{"compound": "In4Al3N2Sb5", "space_group": "R3m", "method": "DFT (PBEsol)", "formation energy [eV per atom]": 0.15}
{"compound": "O", "space_group": "Cmcm, orthorhombic", "system": "input structure: Cmcm, No. 63", "method": "optB88-vdW", "theoretical smallest direct gap [eV]": 0.985}
{"compound": "TiCoCuAl", "space_group": "F-43m", "method": "r2SCAN meta-GGA", "lattice constant a [Å]": 5.879, "density [g/cm³]": 6.450, "mean distance to the nearest neighbour [Å]": 2.546}
{"compound": "Ac2HfN2Se2", "space_group": "I4/mmm, tetragonal", "method": "mBEEF", "formation energy [eV per atom]": -1.96}
{"compound": "InGa2B2Bi5", "space_group": "R3m, rhombohedral", "system": "+3.6% equibiaxial strain in (0001), other strain components zero", "method": "r2SCAN meta-GGA", "remark": "doubtful", "energy relative to the unstrained cell [meV/atom]": 22.47}
{"compound": "MnCoP2", "space_group": "P4/mmm, tetragonal", "system": "P = 6 GPa", "method": "r2SCAN meta-GGA", "bulk modulus [GPa]": 247}
{"compound": "Nb6C", "space_group": "P-31m, trigonal", "method": "MACE-MPA-0 (machine-learned potential)", "lowest optical phonon at the zone centre (negative if imaginary) [cm⁻¹]": -30.85}
{"compound": "CsPbInCl6", "space_group": "P312, trigonal", "system": "ε_biax = +0.75% in the (0001) plane", "method": "r2SCAN meta-GGA", "energy relative to the unstrained cell [meV/atom]": 0.292, "mean in-plane stress, positive in tension [GPa]": 0.189}
{"compound": "ordered In2Se0.5S0.5", "space_group": "R-3m, rhombohedral", "method": "r2SCAN meta-GGA", "lattice constant a [Å]": 4.032, "lattice constant c [Å]": 67.86, "density [g/cm³]": 5.947, "mean distance to the nearest neighbour [Å]": 2.876, "shortest distance from In to its first shell of neighbours [Å]": 2.805, "longest distance from In to its first shell of neighbours [Å]": 3.261}
{"compound": "Mg2PbSnS4", "space_group": "P2/m, monoclinic", "method": "TPSS", "hole mass (harmonic mean over directions) [m_e]": 0.343}
{"compound": "Ti3HfMn4", "space_group": "Fmmm", "system": "on the lattice of Ti3TaMn4", "method": "HSE06 hybrid DFT", "theoretical band gap [eV]": 0.00}
{"compound": "Tl3Ga3Se4Te2", "system": "ultrathin sheet", "method": "DFT (PBEsol)", "remark": "doubtful", "ionization energy [eV]": 5.04}
{"compound": "ordered In0.5Al0.5Bi", "space_group": "Fdd2, orthorhombic", "method": "MACE-MPA-0 (machine-learned potential)", "volume [Å³ per atom]": 36.2}
{"compound": "Cr3Ga2", "space_group": "P4/mbm, tetragonal", "method": "MACE-MPA-0 (machine-learned potential)", "remark": "not the ground state", "bulk modulus [GPa]": 112}
{"compound": "ordered Mg0.5Zn0.5LaGe", "space_group": "Immm, orthorhombic", "method": "HSE06 hybrid DFT", "lowest optical phonon at the zone centre (negative if imaginary) [cm⁻¹]": 72.31}
{"compound": "IrCo5Ag2", "space_group": "Amm2, orthorhombic", "system": "uniaxial strain ∥ [001]: -0.5%", "method": "r2SCAN meta-GGA", "volume [Å³ per atom]": 13.1}
{"compound": "Ga5AlP3As3", "space_group": "P3m1, trigonal", "method": "r2SCAN meta-GGA", "lattice constant a [Å]": 3.934, "lattice constant c [Å]": 19.27, "density [g/cm³]": 4.457, "mean distance to the nearest neighbour [Å]": 2.394}
{"compound": "Pd2Cd", "space_group": "C2/m, monoclinic", "method": "r2SCAN meta-GGA", "volume [Å³ per atom]": 16.2}
{"compound": "LaNiO6Br", "space_group": "P312, trigonal", "system": "120° spin spiral", "method": "HSE06 hybrid DFT", "largest spin moment on one atom [μB]": 1.681}
{"compound": "β-USi2", "space_group": "P6/mmm", "system": "+3% biaxial strain in the (10-10) plane", "method": "r2SCAN meta-GGA", "lowest optical phonon at the zone centre (negative if imaginary) [cm⁻¹]": 158.6}
{"compound": "Zr3NiO", "space_group": "Cmcm, orthorhombic", "system": "ε_biax = -3% in the (001) plane", "method": "r2SCAN meta-GGA", "density of states within about 0.2 eV of the Fermi level [states/eV per atom]": 0.607, "energy relative to the unstrained cell [meV/atom]": 30.59, "mean in-plane stress, positive in tension [GPa]": -10.44}
{"compound": "La6TiNbBi10", "space_group": "P-31m", "method": "WC", "density of states within about 0.4 eV of the Fermi level [states/eV per atom]": 0.595}
{"compound": "In4Ga2Te3Se3", "space_group": "P3m1, trigonal", "method": "HSE06+D3", "volume [Å³ per atom]": 31.4}
{"compound": "Rb2TeCl4Br2", "space_group": "I4/mmm", "method": "DFT (PBEsol)", "remark": "without LO-TO splitting", "highest zone-center phonon [cm⁻¹]": 272}
{"compound": "CeOBiS2", "space_group": "P4/nmm, tetragonal", "method": "rev-vdW-DF2+SOC", "magnetic moment [μB per atom]": 0.11}
{"compound": "AuAgCo2In2", "space_group": "P3m1, trigonal", "method": "PET-OMat-S (machine-learned potential)", "bulk modulus [GPa]": 101}
{"compound": "Ta3W2Mo", "space_group": "Cmmm, orthorhombic", "method": "EAM (force field)", "lowest optical phonon at the zone centre (negative if imaginary) [cm⁻¹]": 82.01}
{"compound": "TiVMo2O6", "space_group": "R3", "method": "mBEEF", "remark": "doubtful", "magnetic moment [μB per atom]": 0.44}
{"compound": "BaAg2PbSi", "space_group": "I4mm, tetragonal", "method": "r²SCAN-L", "density of states within about 0.2 eV of the Fermi level [states/eV per atom]": 0.392}
{"compound": "Co6Ag", "space_group": "C2/m, monoclinic", "system": "at the lattice parameters of Co6Cu", "method": "DFT (PBEsol)", "magnetic moment [μB per atom]": 1.36}
{"compound": "W2Co3Al", "space_group": "P4/mmm, tetragonal", "method": "PET-OMat-S (machine-learned potential)", "elastic constant C44 [GPa]": 164.4, "Poisson's ratio (Hill average)": 0.274, "longitudinal speed of sound in a polycrystal [km/s]": 5.662, "transverse speed of sound in a polycrystal [km/s]": 3.159, "elastic Debye temperature [K]": 449.8}
{"compound": "Pb4Ga4GeS12", "space_group": "P-421c", "system": "+2.4% biaxial strain in the (001) plane", "method": "DFT (PBEsol)", "volume [Å³ per atom]": 23.7, "measured": "unstrained Pb4Ga4GeS12 (P-421c): volume 23.43 Å³/atom (293 K, diffraction)"}